Formula  Symmetry  System  Theory  Remark  Calculated band gap [eV]  experimental value
NaLi$_3$O$_4$  C2/m, No. 12  -  HSE06 hybrid DFT  -  4.3  -
Ba4AsBr5  Immm  -  HSE06 hybrid DFT  -  2.2  -
hexagonal Gd2O3  P-3m1  (0001) surface, 17.5 Å film  DFT (PBEsol)  -  3.0  bulk Gd2O3 (Ia-3): band gap 5.5 eV
Ti$_2$In$_5$  P4/mbm, No. 127  (100) face, thickness t = 14.9 Å  HSEsol  -  0.0  bulk Ti2In5 (P4/mbm): band gap 0 eV (metallic, no gap)
Ti$_5$AlSn$_2$  I4/mcm, No. 140  (100) face, thickness t = 10.5 Å  r2SCAN+D3(BJ)-ATM  -  0.0  -
CrSeBr  Pmmn  -  rVV10  doubtful: the gap is so narrow that the bands may be crossed or inverted  0.1  -
Ni$_5$O$_8$  C2/m, No. 12  (100) face, thickness t = 13.5 Å  DFT (PBEsol)  not the ground state  0.0  -
lithia  P4$_2$/mnm, No. 136  (001) face, thickness t = 9.2 Å  evGW0@r2SCAN  doubtful  6.1  bulk Li2O (Fm-3m): band gap 8.0 eV (single crystal)
Zr$_2$NbAg  -  (110)-cut slab, ~7 Å thick, outermost Ag replaced by Cd  rMS-RPBEl  -  0.0  -
BaBi$_5$  Immm, No. 71  -  HSE06 hybrid DFT  -  0.0  -
Zn$_{2}$AgLiPd$_{2}$Ba$_{2}$  Pm  -  r2SCAN meta-GGA  -  0.0  -
Ti$_3$IrRh$_2$  P4/mmm, No. 123  -  HSE06 hybrid DFT  -  0.0  -
YB  Cmcm, No. 63  (100) face, thickness t = 7.0 Å  HSE06 hybrid DFT  -  0.0  -
Y$_4$Co$_2$Pd  C2/m, No. 12  -  DFT-LDA  -  0.0  -
Rb$_3$KC$_4$O$_4$  Amm2, No. 38  -  SCAN  -  2.6  -
cubic V$_4$GaS$_8$  -  (001) face, thickness t = 14.3 Å  WC  -  0.0  bulk V4GaS8 (F-43m): band gap 0.2 eV (single crystal, 300 K, extrapolation of the optical conductivity edge)
TaWMo$_2$  Immm, No. 71  (010) face, thickness t = 4.5 Å  HSE06 hybrid DFT  -  0.0  -
Zr$_3$RuLiZn  I4/mmm, No. 139  -  r2SCAN meta-GGA  -  0.0  -
Hf2MnB2  P4/mbm  (101) surface, 8.7 Å film  DFT (PBEsol)  -  0.0  -
(110)-oriented ZnRh2B surface  Cmcm, no. 63  11.2-Å-thick slab  HSE06 hybrid DFT  -  0.0  -
Pt2Au  I4/mmm  (100) surface, 4.2 Å film  HSE06 hybrid DFT  -  0.0  -
InSnBr3  R3c  (11-20) surface, 8.0 Å film  HISS  -  3.2  -
Zr4TiZn  Cmmm  -  HISS  -  0.0  -
CdHgIn$_8$Sb$_8$Se$_2$  Cm, No. 8  -  HSE06 hybrid DFT  -  0.2  -